DFT (PBE) run on trigonal S2ScTa (P-3m1), +4.5% biaxial strain in the (11-20) plane, other dimensions held finished: mean distance to the nearest neighbour = 2.624 Å, shortest distance from Ta to its first shell of neighbours = 2.599 Å, longest distance from Ta to its first shell of neighbours = 2.612 Å
r2SCAN meta-GGA run on orthorhombic Co2Ga3NaO8 (Pmna) finished: magnetic moment = 0.00 μB/atom
GW (G₀W₀@PBE) run on monoclinic GaN2Y (Cm) finished: calculated band gap = 2.30 eV
PET-OMat-S (machine-learned potential) run on Ca3Ag3P2Bi (P-6) finished: bulk modulus = 55 GPa
DFT (PBE) run on rhombohedral ordered RuGe0.25Si0.75 (R3) finished: elastic constant C33 = 361.8 GPa, elastic constant C44 = 86.78 GPa, Poisson's ratio (Hill average) = 0.292, longitudinal speed of sound in a polycrystal = 6.157 km/s, transverse speed of sound in a polycrystal = 3.337 km/s, elastic Debye temperature = 464.2 K
revPBE run on tetragonal F4KSc (I-4m2) finished: formation energy = -3.38 eV/atom
HSE03 run on ReSSe, two-dimensional crystal finished: calculated band gap = 0.00 eV
DFT-LDA run on NbSSe, two-dimensional crystal, on the lattice of MoSSe finished: mean distance to the nearest neighbour = 2.452 Å, height between the outermost atoms = 3.321 Å, mean distance from the Nb site to its 6 nearest neighbours = 2.476 Å
DFT (PBEsol) run on monoclinic HfNiSi4 (P2/c), at 6 GPa finished: longest distance from Ni to its first shell of neighbours = 2.427 Å, change in volume = -5.991 %
DFT (PBEsol) run on rhombohedral Fe3Li3O8Pt (R-3m) (remark: not the ground state) finished: spin polarisation near the Fermi level = -9.80 %, largest spin moment on one atom = 3.721 μB
PBEsol+D3(BJ) run on LiGaSe2 (R3m) finished: calculated band gap = 0.00 eV [measured: LiGaSe2 (Pna21): band gap = 3.66 eV (at 80 K, from the optical absorption edge, on a single crystal)]
DFT-LDA run on trigonal HfSSe (P3m1) finished: elastic constant C33 = 56.54 GPa, elastic constant C44 = 17.24 GPa
DFT-LDA run on rhombohedral AlFe2Mn (R-3m) finished: largest spin moment on one atom = 1.963 μB
PBE0@PBE run on α-BrHfN, at 2 GPa finished: calculated smallest direct gap = 3.977 eV
r2SCAN meta-GGA run on In3Se2S, sheet (remark: doubtful) finished: ionization potential = 6.37 eV
DFT (PBEsol) run on monoclinic BGaIn2N4 (Pm) finished: calculated band gap = 0.71 eV
MACE-MPA-0 (machine-learned potential) run on Mg2CdZnO4 (P4mm), +1.6% uniaxial strain along [110] finished: volume = 11.1 Å³/atom
TPSS run on BaGeSi (R3m) finished: density of states within about 0.2 eV of the Fermi level = 0.281 states/eV per atom, mean Fermi velocity = 3.921 10⁵ m/s
DFT-LDA run on orthorhombic ordered NiSi0.25Ge0.75 (Pmn2_1), +3% uniaxial strain along [001] (remark: doubtful) finished: lattice constant a = 3.288 Å, lattice constant b = 10.53 Å, longest distance from Ni to its first shell of neighbours = 2.820 Å
PET-OMat-S (machine-learned potential) run on rutile O2Sn (P4_2/mnm), at 5 GPa (remark: without LO-TO splitting) finished: highest zone-center phonon = 738 cm-1 [measured: O2Sn (rutile (cassiterite), P42/mnm) at ambient pressure: highest zone-centre phonon = 773 cm⁻¹ (Raman)]
GFN1-xTB (tight binding) run on rhombohedral Ge7Si6Sn (R3m), +2% uniaxial strain along [0001] finished: energy relative to the unstrained cell = 3.278 meV/atom, uniaxial stress, positive in tension = 2.183 GPa
PBE+D3(BJ) run on monoclinic AlAuCl4 (C2/m) finished: hole mass (harmonic mean over directions) = 2.772 m_e
DFT (PBE) run on orthorhombic ClHOTi (Pmm2), -1.6% biaxial strain in the (001) plane finished: density of states within about 0.2 eV of the Fermi level = 0.372 states/eV per atom, mean Fermi velocity = 2.422 10⁵ m/s, spin polarisation near the Fermi level = 1.99 %, largest spin moment on one atom = 0.611 μB
DFT-LDA run on rhombohedral O3V2, +2.4% uniaxial strain along [0001] (remark: doubtful) finished: density of states within about 0.2 eV of the Fermi level = 0.399 states/eV per atom, spin polarisation near the Fermi level = -12.36 %